## NbNi3 in Pmmn, +1.6% biaxial strain in the (010) plane
BLYP results
mean density of states in a window of roughly ±0.2 eV centred on EF: 0.696 states/eV per atom
strain energy: 6.277 meV per atom
half-trace of the in-plane stress tensor (compression negative): 5.056 GPa

## N₂Y₃ in R3̄m, no. 166
r2SCAN+SOC results
mean density of states in a window of roughly ±0.2 eV centred on EF: 0.581 states/eV per atom

## AsIn₃NSb in P3m1, no. 156, +1% uniaxial strain along [1-100], other dimensions held
TM results
mean density of states in a window of roughly ±0.2 eV centred on EF: 0.169 states/eV per atom

## Fe₂GeMn₄Si in P4̄m2, no. 115, at 16 GPa
GGA-PBEsol results
mean density of states in a window of roughly ±0.2 eV centred on EF: 0.361 states/eV per atom
spin polarization near the Fermi level: 56.73 %
largest local spin magnetic moment μ_spin: 2.185 Bohr magnetons

## HfPt₂ in Cmcm, no. 63
HSE results
mean density of states in a window of roughly ±0.2 eV centred on EF: 0.455 states/eV per atom

## As₂CaLaPd₂ in P3̄m1, no. 164
HSE results
mean density of states in a window of roughly ±0.2 eV centred on EF: 0.208 states/eV per atom

## LaYCu4 in F-43m, on the lattice of LaYRu4
PBEsol+SOC results
mean density of states in a window of roughly ±0.2 eV centred on EF: 1.042 states/eV per atom

## Rh₇Ti in Fm3̄m, no. 225
LDA results
mean density of states in a window of roughly ±0.2 eV centred on EF: 0.823 states/eV per atom

## Ge₂HfLaPt₂ in P3̄m1, no. 164
r²SCAN results
mean density of states in a window of roughly ±0.2 eV centred on EF: 0.427 states/eV per atom
Drude plasma energy ħω_p averaged over directions: 3.675 eV
unscreened plasma energy in the basal plane: 3.412 eV
ħω_p,c: 4.151 eV
bulk resistivity × MFP, directional mean: 19.95 10⁻¹⁶ Ω m²
ρλ perpendicular to the c-axis: 22.27 10⁻¹⁶ Ω m²

## Hf₃NZr in Pm3̄m, no. 221
LDA results
mean density of states in a window of roughly ±0.2 eV centred on EF: 0.765 states/eV per atom

## AlC₂TiV₄ in P6̄m2, no. 187
r2SCAN+SOC results
mean density of states in a window of roughly ±0.2 eV centred on EF: 0.849 states/eV per atom

## Au3Cu5 in Cmmm, +1.2% biaxial strain in the (001) plane
HISS+SOC results
mean density of states in a window of roughly ±0.2 eV centred on EF: 0.202 states/eV per atom
strain energy: 1.329 meV per atom
half-trace of the in-plane stress tensor (compression negative): 1.319 GPa

## AlCu in Amm2, no. 38
HSE results
mean density of states in a window of roughly ±0.2 eV centred on EF: 0.195 states/eV per atom

## MoIr3 in P63/mmc
rMS-RPBEl results
mean density of states in a window of roughly ±0.2 eV centred on EF: 0.558 states/eV per atom

## AgAu in I4₁/amd, no. 141
GGA-PBEsol results
mean density of states in a window of roughly ±0.2 eV centred on EF: 0.278 states/eV per atom
Fermi-surface average of vF: 11.78 10⁵ m/s
Drude plasma energy ħω_p averaged over directions: 8.223 eV
unscreened plasma energy in the basal plane: 7.973 eV
ħω_p,c: 8.702 eV
bulk resistivity × MFP, directional mean: 9.429 10⁻¹⁶ Ω m²
experiment: Au0.5Ag0.5 (alloy, Fm-3m): plasma energy = 9.02 eV (film, Drude term of a Drude plus two-critical-point model)

## Ga₂LaSi₂ in P3̄m1, no. 164
HSE results
mean density of states in a window of roughly ±0.2 eV centred on EF: 0.293 states/eV per atom

## Cu₄Si₂Ti₃ in P6̄2m, no. 189, on the lattice of Ti3Cu4Ge2
r²SCAN results
mean density of states in a window of roughly ±0.2 eV centred on EF: 0.469 states/eV per atom

## Al₅Pt in P3̄m1, no. 164, on the lattice of NiAl5
HSE results
mean density of states in a window of roughly ±0.2 eV centred on EF: 0.270 states/eV per atom

## GeSi₄Sn₃ in Pmm2, no. 25, at 2 GPa
SCAN+rVV10 results
mean density of states in a window of roughly ±0.2 eV centred on EF: 0.026 states/eV per atom

## Pd₂Ta₅ in I4/mmm, no. 139
HSE results
mean density of states in a window of roughly ±0.2 eV centred on EF: 0.684 states/eV per atom

## Zr2AlN in R-3m
r²SCAN results
mean density of states in a window of roughly ±0.2 eV centred on EF: 0.357 states/eV per atom
Fermi-surface average of vF: 4.979 10⁵ m/s

## Mo₂NbRh in Ama2, no. 40
HSE results
mean density of states in a window of roughly ±0.2 eV centred on EF: 0.785 states/eV per atom

## Mg₂TaTi in P4/mmm, no. 123
HSE results
mean density of states in a window of roughly ±0.2 eV centred on EF: 0.643 states/eV per atom
spin polarization near the Fermi level: -9.02 %
largest local spin magnetic moment μ_spin: 1.339 Bohr magnetons

## Al₂In₂N₃P in P3m1, no. 156
r²SCAN results
mean density of states in a window of roughly ±0.2 eV centred on EF: 0.052 states/eV per atom

## HfZrRu2P2 in P-4m2
r²SCAN results
mean density of states in a window of roughly ±0.2 eV centred on EF: 1.091 states/eV per atom

## AlMoRh₂ in I4/mmm, no. 139
WC results
mean density of states in a window of roughly ±0.2 eV centred on EF: 0.962 states/eV per atom
Fermi-surface average of vF: 2.566 10⁵ m/s
largest local spin magnetic moment μ_spin: 0.000 Bohr magnetons

## Al₄Fe₅Si in P4/mmm, no. 123, +1.5% biaxial strain in the (110) plane
optB86b-vdW results
mean density of states in a window of roughly ±0.2 eV centred on EF: 1.056 states/eV per atom
spin polarization near the Fermi level: -57.14 %
largest local spin magnetic moment μ_spin: 0.762 Bohr magnetons

## Nb₃Rh in Pm3̄n, no. 223, +1% uniaxial strain along [110]
optB88-vdW results
mean density of states in a window of roughly ±0.2 eV centred on EF: 0.824 states/eV per atom
strain energy: 0.894 meV per atom
uniaxial stress σ (positive in tension): 1.871 GPa

## Ir₃Ru in I4/mmm, no. 139
vdW-DF-cx results
mean density of states in a window of roughly ±0.2 eV centred on EF: 0.940 states/eV per atom
Fermi-surface average of vF: 6.477 10⁵ m/s

## L10 InMg
r²SCAN results
mean density of states in a window of roughly ±0.2 eV centred on EF: 0.352 states/eV per atom
Fermi-surface average of vF: 13.94 10⁵ m/s

## CuSbF₆ (cuprous hexafluoroantimonate) in R3̄, no. 148
rVV10 results
mean density of states in a window of roughly ±0.2 eV centred on EF: 0.308 states/eV per atom
spin polarization near the Fermi level: -76.90 %
largest local spin magnetic moment μ_spin: 0.183 Bohr magnetons

## Nb2W2C3 in R3m
MGGAC results
mean density of states in a window of roughly ±0.2 eV centred on EF: 0.422 states/eV per atom